First-principles data

At the PBEsol level, ZrTiH2 (Pmmm) (+2% biaxial strain in the (010) plane) shows a density of states within about 0.2 eV of the Fermi level of 0.583 states/eV per atom, a mean Fermi velocity of 2.778 10⁵ m/s, an energy relative to the unstrained cell of 6.394 meV/atom and a mean in-plane stress, positive in tension of 4.440 GPa.

At the PW91 level, ScInSe₃ (#8) shows a calculated band gap of 0.54 eV.

At the PBE level, Ti2MnRu (P4/mmm) shows an elastic constant C12 of 111.1 GPa, an elastic constant C13 of 106.2 GPa, an elastic constant C33 of 362.5 GPa, an elastic constant C44 of 66.02 GPa, a largest spin moment on one atom of 0.714 μB and a Poisson's ratio (Hill average) of 0.303.

At the PET-OMat-S (machine-learned potential) level, Hf2N (P42/mnm) (-2.4% biaxial strain in the (110) plane) shows an energy relative to the unstrained cell of 22.14 meV/atom and a mean in-plane stress, positive in tension of -9.635 GPa.

According to LDA (VWN), a sheet of NbMoSe4 (+1.6% biaxial strain in its plane) has a calculated band gap of 0.00 eV.

At the LDA level, Ga₄B₃P₇ (#8) (under uniaxial strain of +3% in the [001] direction) shows an electron effective mass of 0.32 electron masses.

According to PW91, lithium selenide (#225) has a shear modulus (Hill average) of 23.94 GPa, a Young's modulus (Hill average) of 56.12 GPa, an elastic constant C11 of 60.29 GPa, an elastic constant C12 of 12.63 GPa and an elastic constant C44 of 24.01 GPa.

According to PBEsol, MgCu2-type ZrV₂ ((110)-plane biaxial strain: -1%) has a density of 6.742 g/cm³, a mean distance to the nearest neighbour of 2.690 Å, a shortest distance from V to its first shell of neighbours of 2.539 Å, a longest distance from V to its first shell of neighbours of 2.608 Å and a strain normal to the (110) plane of 1.706 %. Experimentally, unstrained ZrV2 (Fd-3m) has a density of 6.4 g/cm³.

At the PET-MAD-S 1.6 (machine-learned potential) level, potassium thioantimonate (#217) shows a volume of 29.0 Å³ per atom. Experimentally, K3SbS4 (Cmc21) has a volume of 29.12 Å³/atom (diffraction).

According to PBE, β-tungsten monoboride (#63) (under uniaxial strain of +1.5% in the [001] direction) has a volume of 10.6 Å³ per atom. In the lab, unstrained WB (I41/amd) shows a volume of 10.27 Å³/atom (diffraction).

At the PBEsol level, HfNiSi₄ (#13) shows a formation energy of -0.33 eV per atom.

According to PET-OMat-S (machine-learned potential), Mn₇Co (#229) has a lowest optical phonon at the zone centre (negative if imaginary) of 14.26 cm⁻¹.

According to PBEsol, Pb3S2Se (Immm) (+1.5% uniaxial strain along [100], other dimensions held) has an energy relative to the unstrained cell of 1.799 meV/atom and a uniaxial stress, positive in tension of 1.424 GPa.

At the PET-OMAD-S (machine-learned potential) level, HfTi3O8 (Cm) (-1.5% biaxial strain in the (001) plane) shows a volume of 12.3 Å³ per atom.

According to PBE, hexagonal MnPtGa (#194) (ferromagnetic (101̄0) sheets with alternating magnetization) has a volume of 15.1 Å³ per atom. Experimentally, MnPtGa (P63/mmc) has a volume of 15.08 Å³/atom (diffraction).

At the rev-vdW-DF2 level, MgPbO₂ (#99) shows a shear modulus (Hill average) of 15.17 GPa, a Young's modulus (Hill average) of 39.40 GPa, an elastic constant C11 of 114.5 GPa, an elastic constant C12 of 85.91 GPa and an elastic constant C13 of 13.58 GPa.

According to revPBE+D3, MgSnO₂ (#99) has a volume of 16.9 Å³ per atom.

According to GW (G0W0 from PBE), SnSi3C4 (P-43m) (+1% uniaxial strain along [111]) has a calculated band gap of 2.40 eV.

According to PBE+D3(BJ), 1T-titanium diselenide ((0001)-plane biaxial strain: -2.4%) has a volume of 19.8 Å³ per atom. In the lab, unstrained TiSe2 (P-3m1) shows a volume of 21.60 Å³/atom (diffraction).

According to r2SCAN, CsRbSr₂Cl₆ (#38) ((001)-plane biaxial strain: -0.5%) has a volume of 33.2 Å³ per atom.

According to LDA, CsPt₂Se₃ (#166) ((101̄0)-plane biaxial strain: +1%) has a hole mass (harmonic mean over directions) of 0.918 m_e, an energy relative to the unstrained cell of 0.912 meV/atom and a mean in-plane stress, positive in tension of 0.577 GPa.

According to PBEsol, SrPbZrTiO₆ (#25) (lattice fixed to that of BaSrZrTiO₆) has a mean distance to the nearest neighbour of 2.064 Å and a mean distance from the Pb site to its 12 nearest neighbours of 2.916 Å.

At the PBE+D3(BJ) level, InGaS₂ (#187) shows a calculated smallest direct gap of 1.048 eV.

According to PBE, K₂NaScF₆ (#123) ((110)-plane biaxial strain: -0.8%) has a volume of 15.9 Å³ per atom. Experiment gives unstrained K2NaScF6 (Fm-3m) a volume of 15.20 Å³/atom (diffraction).